At the DFT (r2SCAN) level, Mg<sub>2</sub>ZnO<sub>3</sub> (P-3m1, no. 164) shows a calculated band gap of 3.9 eV.

At the evGW0 level, LiNbO3-type LiTaO<sub>3</sub> shows a calculated band gap of 6.2 eV. When it is measured, the band gap is 4.8 eV (powder, UV-vis diffuse reflectance).

At the DFT (r2SCAN) level, Pd<sub>4</sub>CuHg<sub>3</sub> (P4/mmm, no. 123) shows a V/N of 16 Å³/atom.

At the DFT (r2SCAN) level, Ti<sub>2</sub>NbSi (P4<sub>2</sub>/n, no. 86) shows a modulus of rigidity (G) of 66 GPa and a Young's modulus E of 173 GPa.

At the r2SCAN+rVV10 level, PdInSb (P4<sub>2</sub>/mmc, no. 131) shows a net magnetization of 0.0 μ_B/atom.

At the DFT (r2SCAN) level, cubic Sc<sub>2</sub>O<sub>3</sub> (nonmagnetic calculation) shows a mass per unit volume of 3.85 g/cm³ and an atomisation energy per atom of 7.17 eV/atom. Measurements on Sc2O3 (Ia-3) find a density of 3.86 g/cm³ (calculated theoretical (pore-free) density) and a cohesive energy of 7.07 eV per atom (heats of formation).

At the DFT (r2SCAN) level, a Ba<sub>3</sub>SiO<sub>5</sub>(301) slab (I4/mcm, no. 140) (remark: may be polar) shows an E<sub>surf</sub> of 0.9 J m⁻².

At the DFT (r2SCAN) level, Cr<sub>3</sub>PdN (P-4m2, no. 115) shows a net magnetization of 0.0 μ_B/atom.

At the r2SCAN+U level, Cu<sub>2</sub>CoSiO<sub>5</sub> (C2/c, no. 15) shows a V/N of 11 Å³/atom.

At the DFT (r2SCAN) level, a Fe<sub>13</sub>Co<sub>2</sub>(100) slab (C2/m, no. 12) shows an electron work function of 4.3 eV.

At the r2SCAN+U level, a FeIn(BO<sub>3</sub>)<sub>2</sub>(10-14) slab (R-3, no. 148) shows a valence band maximum below the vacuum level of 7.1 eV.

According to DFT (r2SCAN), a Zr<sub>2</sub>Al<sub>3</sub>(120) slab (Fdd2, no. 43) has an electron work function of 4.3 eV.

According to DFT (r2SCAN), BaAl<sub>4</sub>O<sub>7</sub> (C2/c, no. 15) has a modulus of rigidity (G) of 51 GPa and a Young's modulus E of 131 GPa.

At the DFT (r2SCAN) level, the (11-20) surface of Fe3Al2Ge (P63/mmc) shows an electron work function of 3.9 eV.

At the DFT (r2SCAN) level, the (10-10) surface of ScAlCO (P63mc) (remark: may be polar) shows an E<sub>surf</sub> of 3.0 J m⁻².

According to DFT (r2SCAN), Pd2SnGe (Pbcm) has an E<sub>form</sub> of -0.4 eV/atom.

According to r2SCAN+rVV10, Cu3GeTe4 (I-42m) has an E<sub>form</sub> of -0.1 eV/atom.

According to DFT (r2SCAN), CaPt3Al2 (P6/mmm) has a negative of the reaction energy for N<sub>2</sub> uptake of 3.61 eV per molecule and a N<sub>2</sub> uptake by weight in the first reaction step of 1.0 %.

At the DFT (r2SCAN) level, Co2Al5 (P63/mmc) shows a V/N of 13 Å³/atom. When it is measured, the volume is 13.67 Å³/atom (diffraction).

At the r2SCAN+rVV10 level, a SbSeBr(101) slab (Pnma, no. 62) shows a valence band maximum below the vacuum level of 6.0 eV.

According to DFT (r2SCAN), TaNb<sub>5</sub>C<sub>6</sub> (C2/m, no. 12) has a compression modulus of 316 GPa.

At the DFT (r2SCAN) level, RbK2CO3F (C2) shows a V/N of 17 Å³/atom.

According to DFT (r2SCAN), Sr2MgH6 (P-3m1) has a mass per unit volume of 3.15 g/cm³, an energy relative to competing phases of 5 meV/atom and an atomisation energy per atom of 2.69 eV/atom.

At the r2SCAN+rVV10 level, Cd<sub>2</sub>Sn<sub>2</sub>Sb<sub>3</sub>P (C2, no. 5) (remark: the crystal is unstable) shows an energy required to release solid cadmium of 0.09 eV per Cd atom.

According to DFT (r2SCAN), Pt<sub>2</sub>CuSn (P4/mmm, no. 123) has a compression modulus of 194 GPa.

According to DFT (r2SCAN), Zn2SiO4 (R-3) (no spin) has an E<sub>form</sub> of -2.3 eV/atom. As measured, Zn2SiO4 (R-3) has a formation enthalpy of -1636.7 kJ/mol (298 K).

At the DFT (r2SCAN) level, the (001) surface of scheelite-type BaMoO4 (I41/a) shows a valence band maximum below the vacuum level of 7.1 eV.

According to DFT (r2SCAN), an OsGe(211) slab (P2<sub>1</sub>3, no. 198) (remark: may be polar) has an E<sub>surf</sub> of 1.8 J m⁻².

At the DFT (r2SCAN) level, CuZn<sub>2</sub>AlSe<sub>4</sub> (I-42m, no. 121) shows a modulus of rigidity (G) of 31 GPa and a Young's modulus E of 80 GPa.

According to the RPA on formation and cohesion (on r2SCAN's orbitals), zinc blende AlAs (remark: from grey As) has a random-phase-approximation (RPA) formation energy of -0.67 eV/atom. Experimentally, it has a formation enthalpy of -120 kJ/mol (298 K, thermochemical tables).

According to DFT (r2SCAN), a Mo<sub>6</sub>Fe<sub>7</sub>(10-11) slab (R-3m, no. 166) has an E<sub>surf</sub> of 2.8 J m⁻².

At the r2SCAN, quasi-harmonic to first order level, SmCrTeO6 (P-31c) shows a r2SCAN-calculated average linear thermal expansivity at room temperature of 3.9 10⁻⁶/K, a mean linear CTE (300–1000 K, r2SCAN) of 5.2 10⁻⁶/K, a Grüneisen γ (300 K, r²SCAN) of 0.75 and a r2SCAN thermal pressure coefficient at room temperature of 1.78 MPa/K.